Benchmark for K2LiAlF6 (R-3m)

Volume
- calculated, DFT-PBE: 13.21 Å³/atom
- experiment: 12.56 Å³/atom (diffraction)